DFT results

Within HSEsol, BiBa4Te2Br [I4/mmm, #139] (remark: doubtful) is found to have a conduction-band effective mass of 0.35 m0.
TiZrHf2N4 [P3m1, #156] was studied in PET-OMAD-S (machine-learned potential) (remark: without LO-TO splitting), where its top zone-centre optical mode equals 657 cm⁻¹.
Within r2SCAN, Nb2Pt [I4/mcm] is found to have a lattice parameter along the a axis of 6.391 Å, a c-axis lattice parameter of 5.205 Å, a ρ_calc of 11.90 g/cm^3, a mean nearest-neighbor separation of 2.702 Å, a min. Nb–1NN distance of 2.752 Å and a first-shell Nb bond distance (max.) of 2.762 Å.
Within r2SCAN, Sr3Zn [P4/mmm] is found to have a lattice parameter along the a axis of 4.001 Å, a c-axis lattice parameter of 10.47 Å, a ρ_calc of 3.252 g/cm^3 and a mean nearest-neighbor separation of 3.538 Å.
Cu7Ag [Fm-3m, #225] was studied in PET-OMat-S (machine-learned potential) (remark: without LO-TO splitting), where its top zone-centre optical mode equals 254 cm⁻¹.
Rb4AgH5 [R-3m] (on the lattice of Rb4KH5) was studied in HSE06, where its calculated direct band gap equals 2.450 eV.
Within r2SCAN, HgPb2Se2Te [P-3m1, #164] (remark: doubtful: the gap is so narrow that the bands may be inverted) is found to have a reciprocal of the direction-averaged inverse hole effective mass of 0.562 m0.
IrLaH6 [R-3m, #166] ((11-20)-plane biaxial strain: +2.4%) was studied in r2SCAN+D3(BJ), where its static ε_r equals 28.8.
Within LAK, ZnPtHfMg [F-43m, #216] (pressurized to 15 GPa) is found to have a density of electronic states g(E) within roughly 0.2 eV on either side of the Fermi level of 0.361 states/eV per atom and a mean magnitude of the group velocity on the Fermi surface of 4.357 10⁵ m/s.
Hg6CdSe7 [R3m, #160] was studied in PBEsol, where its lowest optical-branch frequency at the BZ center (negative for an imaginary mode) equals 14.24 cm⁻¹.
Al5As4Sb [I-4m2, #119] (uniaxial [001] strain of +0.5%) was studied in r2SCAN, where its atomic volume equals 24.2 A^3/atom.
L21 AlNi2Ta (using the TaNi2Ga cell parameters) was studied in r2SCAN, where its net magnetic moment μ equals 0.00 μB/atom.
In the lab, CaAl4O7 (C2/c) shows a static permittivity of 8.45 (powder, microwave dielectric measurement). CaAl4O7 [C2/c] was studied in r2SCAN, where its static ε_r equals 8.7.
Ni3CoMn [Cm, #8] was studied in LDA, where its density of electronic states g(E) within roughly 0.4 eV on either side of the Fermi level equals 1.614 states/eV per atom, its spin polarisation in the vicinity of the Fermi level equals -22.91 % and its maximum local spin moment equals 1.649 μB.
Fe5Ge [P-3m1, #164] was studied in PET-OMat-S (machine-learned potential), where its modulus of rigidity (Hill average) equals 65.43 GPa, its VRH Young's modulus equals 169.7 GPa, its elastic constant C11 equals 269.7 GPa, its elastic constant C12 equals 95.59 GPa, its elastic constant C13 equals 61.79 GPa and its elastic constant C33 equals 275.6 GPa.
Mg2Cd4S3Se3 [P2/m] was studied in SevenNet-0 (machine-learned potential), where its K_0 equals 65 GPa.
MoNb3S8 [R3m, #160] was studied in HSE06+D3(BJ) (remark: doubtful: the cell and its end members may not have kept one structure), where its ΔH_mix relative to MoS2 (R3m) and NbS2 (R3m) equals 4.756 meV/atom.
ZrAu2Ga [I4/mmm] was studied in PET-OMAD-S (machine-learned potential) (remark: without LO-TO splitting), where its top zone-centre optical mode equals 168 cm⁻¹.
Within HSE06, Nb3Zr4 [I4/mmm, #139] is found to have a lowest optical-branch frequency at the BZ center (negative for an imaginary mode) of 48.30 cm⁻¹.
TiTaPtAl5 [P4/mmm] was studied in HLE17, where its density of electronic states g(E) within roughly 0.2 eV on either side of the Fermi level equals 0.930 states/eV per atom.
Within PET-OMAD-S (machine-learned potential), Al2GaIn2P5 [I-4m2, #119] is found to have a formation enthalpy of -0.37 eV per atom.
Co4Nb3TaLa2 [C222, #21] was studied in r2SCAN (remark: without LO-TO splitting), where its top zone-centre optical mode equals 260 cm⁻¹.
FePdPt2 [P4/mmm] (+1.5% uniaxial strain along [110]) was studied in N12, where its lowest optical-branch frequency at the BZ center (negative for an imaginary mode) equals 96.48 cm⁻¹.
Within PET-OMat-S (machine-learned potential), YK2RbI6 [R-3, #148] is found to have an elastic constant C44 of 7.91 GPa, a maximum phonon frequency at Γ (simulation cell) of 149.2 cm⁻¹, a ΔH_mix relative to Rb3YI6 (R-3) and K3YI6 (R-3) of 1.303 meV/atom, a VRH Poisson's ratio of 0.279, a longitudinal wave speed c_L in a polycrystal of 2.229 km s⁻¹ and a transverse wave speed c_T in a polycrystalline solid of 1.234 km s⁻¹.